Computed values

Compound; Space group; System; experiment; Functional; Remark; Result
CrVO(PO₄); C2/c, #15; -; -; PBE; -; "largest atomic moment 2.28 μB; magnetisation 0.00 T; lead of parallel spins over the best other order -167.5 meV per magnetic atom"
1T-VSe₂; -; -; -; r2SCAN+rVV10; -; formation energy -0.8 eV per atom
CrPaF₇; Imma, #74; -; -; r2SCAN+U; the magnetic order is undecided; "largest atomic moment 2.60 μB; magnetisation 0.00 T; size of the spin polarisation at Fermi level 0.0 %; lead of parallel spins over the best other order 0.0 meV per magnetic atom"
NaAgTiF₆; P3̄1c, #163; compare: mixture; -; PBEsol against the same mixture; -; energy in PBEsol above the mixture of its competing phases 30 meV per atom
Li₂EuIrIn₂; Cmcm, #63; -; -; r2SCAN; -; magnetic moment 0.0 μB per atom
Li₂NbAs₂; P3̄m1, #164; -; -; r2SCAN; -; volume 17 Å³ per atom
SrAlSiN₃; P2₁, #4; -; -; PBEsol, fully quasi-harmonic; -; mean linear thermal expansion at 300 K in the full quasi-harmonic approximation by PBEsol 3.8 10⁻⁶/K
CuPtAsS3; P21; -; -; r2SCAN; -; formation energy -0.3 eV per atom
PbCuF₆; P1̄, #2; -; -; r2SCAN; -; volume 14 Å³ per atom
K₅Na₇O₆; P1, #1; without spin polarization; -; r2SCAN; -; formation energy -1.2 eV per atom
Ra2TiMoO6; I4/mmm; -; -; r2SCAN+U; -; bulk modulus 169 GPa
ordered W₀.₅Mo₀.₅Cl₃; P2/c, #13; -; -; r2SCAN+U+rVV10; -; magnetic moment 0.0 μB per atom
RbAuHfTe3; P-1; -; -; r2SCAN+rVV10; -; "density 7.46 g/cm³; energy above competing phases -15 meV/atom; cohesive energy 4.02 eV/atom"
ScTiGa2; Fm-3m; -; -; r2SCAN; -; volume 17 Å³ per atom
Sr₂MgO₂Cl₂; I4/mmm, #139; -; -; HSE06; -; computed band gap 5.4 eV
LiTiIn₂; P4/mmm, #123; -; -; r2SCAN; -; volume 19 Å³ per atom
Ba5H8Cl2; R3m; -; -; r2SCAN+rVV10; -; magnetic moment 0.0 μB per atom
1T-MnS₂; -; -; MnS2 (Pa-3): volume = 18.76 Å³/atom (diffraction); r2SCAN; -; volume 19 Å³ per atom
Cs₃PdH₅; P4/mbm, #127; -; -; r2SCAN; -; volume 23 Å³ per atom
NaFeSn₂O₆; Pm, #6; -; -; r2SCAN+U; -; "density 5.58 g/cm³; energy above competing phases 55 meV/atom"
RbLiOs₂O₆; P6₃/mmc, #194; -; -; r2SCAN; -; magnetisation μ0M in r2SCAN 0.00 T
NpPd₂Ge₂; P2₁/m, #11; -; -; r2SCAN; -; "density 10.49 g/cm³; energy above competing phases -8 meV/atom; cohesive energy 4.77 eV/atom; states at Fermi level 0.49 per eV per atom"
La₂U₂O₉; P3̄m1, #164; -; -; r2SCAN; -; volume 14 Å³ per atom
VMoCl₄F₂; C2/m, #12; -; -; r2SCAN+U; -; formation energy -1.9 eV per atom
Mn₂O(CN₂); P6̄m2, #187; -; -; r2SCAN; -; volume 11 Å³ per atom
PbScO(BO₃); Pnma, #62; without spin polarization; -; r2SCAN; -; volume 14 Å³ per atom
Mn₂Pt; I4/mmm, #139; -; -; r2SCAN; -; volume 15 Å³ per atom
MoBr6Cl2; P21/m; -; -; r2SCAN; -; magnetic moment 0.2 μB per atom
K₂Li₄Te₃; Pnma, #62; -; -; r2SCAN; -; "density 3.23 g/cm³; energy above competing phases 41 meV/atom; cohesive energy 2.85 eV/atom"
Cm3O3(BO3); C2/m; -; -; r2SCAN+rVV10; -; "largest atomic moment 6.35 μB; magnetisation 0.00 T; lead of parallel spins over the best other order -26 meV per magnetic atom"
Ba2NdFeO5; Ima2; -; -; r2SCAN+U; 4f moments left out; magnetic moment 0.0 μB per atom
Ag₂TeSe₂S; Cmc2₁, #36; -; -; HSEsol; -; computed band gap 1.9 eV